Simulation summary

Formula & Symmetry & Case & Theory & Result & measured \\
\hline
Mn2CuGe & #129 & - & r2SCAN+rVV10 & ΔEf -0.10 eV atom⁻¹ & - \\
BaU3Te5 & #63 & - & DFT-PBE & mass density 8.07 g cm⁻³; formation energy with respect to competing phases 50 meV/atom; atomization energy per atom 4.47 eV atom⁻¹; Fermi-level density of states 1.06 per eV per atom & - \\
CoFe4GaO8 & #10 & - & r2SCAN+U & maximum local moment m_max 3.98 Bohr magnetons; net magnetization 1.24 T; energy change from FM to the most stable non-FM ordering -55 meV per magnetic atom & - \\
RhSe & #194 & - & DFT-r2SCAN & average volume per atom 16.9 Å³/atom & volume 15.95 Å³/atom (diffraction) \\
Sm2MnFeO6 & #14 & - & DFT-r2SCAN & mass density 7.23 g cm⁻³; formation energy with respect to competing phases 4 meV/atom & - \\
MoGeSi & #123 & spin polarization neglected & DFT-r2SCAN & ΔEf -0.27 eV atom⁻¹ & - \\
KCdAs & #129 & - & DFT-r2SCAN & optical dielectric constant calculated with r2SCAN 8.47 & - \\
Mn2Ni4Zn & P2/m & - & DFT-r2SCAN & average volume per atom 11.7 Å³/atom & - \\
ZrFe4Co & #216 & - & DFT-r2SCAN & mass density 7.72 g cm⁻³; formation energy with respect to competing phases 143 meV/atom; atomization energy per atom 4.89 eV atom⁻¹; Fermi-level density of states 0.84 per eV per atom & - \\
RbNi(SeH)Se & P21/m & - & DFT-r2SCAN & net magnetic moment μ 0.00 μB/atom & - \\
Co2(AsO4)F & I41/amd & - & DFT-r2SCAN & average volume per atom 12.2 Å³/atom & - \\
TlNO3 & #62 & - & DFT-HSE06 & calculated Eg^dir 4.36 eV & - \\
SrCoReO6 & P4/nmm & - & r2SCAN+U & average volume per atom 12.9 Å³/atom & - \\
CaTiF6 & #148 & - & DFT-HSE06 & calculated band-gap energy 7.12 eV & - \\
Fe2O3 & Cc & - & r2SCAN+U & average volume per atom 15.2 Å³/atom & Fe2O3 (R-3c): volume 10.06 Å³/atom (diffraction) \\
NaTl3Te4 & I422 & - & HSEsol & ΔEf -0.37 eV atom⁻¹ & - \\
YCdO2Cl & P2/m & - & r2SCAN+U & net magnetic moment μ 0.00 μB/atom & - \\
Mn2PdRhTe2 & P-4m2 & - & DFT-r2SCAN & compression modulus 102 GPa & - \\
Ba6Cr5SiO16 & R32 & - & r2SCAN+U & net magnetic moment μ 0.00 μB/atom & - \\
MgTa4C5 & #139 & - & DFT-r2SCAN & net magnetic moment μ 0.00 μB/atom & - \\
SnO & #159 & - & DFT-PBE & ΔEf -1.20 eV atom⁻¹ & SnO (P4/nmm): formation enthalpy -285.8 kJ/mol (298 K) \\
anti-Ruddlesden–Popper Ca4Bi2O & - & - & r2SCAN+rVV10 & average volume per atom 26.1 Å³/atom & - \\
MnMoBr4 & P-42c & - & r2SCAN+U+rVV10 & average volume per atom 30.8 Å³/atom & - \\
MnThNb2O8 & C2 & - & r2SCAN+U & mass density 6.63 g cm⁻³; formation energy with respect to competing phases 45 meV/atom & - \\